Simulation summary

TiRu2HfN2 [Pm, no. 6] by PBEsol -> formation enthalpy -0.71 eV per atom
Cs3SO4H [P-43m], +2% uniaxial strain along [111] by TASK -> directional harmonic mean hole mass ⟨1/mh*⟩⁻¹ 0.715 mₑ
LiICl2 [P63/mmc, no. 194], P = 0.5 GPa by PBEsol -> directional harmonic mean hole mass ⟨1/mh*⟩⁻¹ 0.828 mₑ, median optical transition energy 5.663 eV
YZn2SrTe4 [P2/m, no. 10] by AM05 -> DOS within ~0.2 eV of EF 0.472 states/eV per atom
TiCaAs2O8 [C2/m, no. 12], using the CaTiP2O8 cell parameters by sX-LDA -> calculated energy gap 4.06 eV
Ba3SiO5 [I4/mcm, no. 140] by r2SCAN -> atomic volume 16.7 Å³ per atom; vs measured: volume 16.62 Å³/atom (diffraction)
VZrTiTe6 [Cm, no. 8] by rVV10 -> DOS within ~0.2 eV of EF 0.620 states/eV per atom, spin polarization near the Fermi level 58.64 %, largest atomic spin magnetic moment 1.585 μB
Zn2Cu2Sr3As4 [P-3m1, no. 164], under biaxial strain of -1.2% in the (0001) plane by r2SCAN -> atomic volume 22.0 Å³ per atom
GaAlMo4W2 [P-1, no. 2], chemically ordered, Pmmm by HSE06 -> calculated energy gap 0.00 eV
C2H6Hg [P21/c, no. 14] by HSE06+D3 -> atomic volume 11.2 Å³ per atom
Ti4CoCu3 [I4mm], -0.8% biaxial strain in the (001) plane by r2SCAN -> lattice parameter a 4.276 Å, c-axis length 12.05 Å, volumetric mass density 6.647 g/cc, avg. NN distance rNN 2.515 Å, shortest Co nearest-neighbour distance 2.489 Å, distance from Co to its farthest first-shell neighbor 3.053 Å
AlCu2Eu [R-3m, no. 166] by PBEsol (remark: without LO-TO splitting) -> highest phonon wavenumber at q = 0 (without LO–TO splitting) 336 cm^-1
Co2Cu2Ni3 [Cm] by BEEF-vdW -> DOS within ~0.2 eV of EF 1.138 states/eV per atom, spin polarization near the Fermi level -71.84 %, largest atomic spin magnetic moment 1.698 μB
Hf3ZrO8 [P-4m2] by r2SCAN -> atomic volume 11.0 Å³ per atom
Pb3Pd2 [P63/mmc, no. 194] by rVV10 -> DOS within ~0.2 eV of EF 0.440 states/eV per atom
InNi4BaO7 [F-43m, no. 216], parallel (FM) spin order by HSE06 -> net magnetic moment μ 0.69 μB per atom
GeSi2 [P-3m1, no. 164], under biaxial strain of +2.4% in the (0001) plane by Tersoff (force field) -> E(ε) − E(0) 14.76 meV/atom, mean in-plane stress σ∥ (positive = tensile) 4.567 GPa
Zr4Ni4LiAg [P4/m] by r2SCAN -> atomic volume 16.6 Å³ per atom
InTlKF7 [Amm2, no. 38] by r2SCAN -> atomic volume 15.8 Å³ per atom
CuSrGe [P63/mmc, no. 194] by HSE06 -> DOS within ~0.2 eV of EF 0.466 states/eV per atom, G_Hill 10.62 GPa, Young's modulus E in the Hill approximation 29.88 GPa, C11 79.31 GPa, C12 78.61 GPa, C13 21.37 GPa
MoFe3B4 [Cc] by MACE-MPA-0 (machine-learned potential) -> formation enthalpy -0.35 eV per atom
AlCd2AgS4 [Ama2, no. 40] by HSE06 -> atomic volume 23.5 Å³ per atom
AuCsSe2 [P4/mbm, no. 127], P = 0.5 GPa by WC -> calculated minimum direct energy gap 1.256 eV
NiCu3Zr12 [I4/mmm, no. 139] by PBEsol -> K0 114 GPa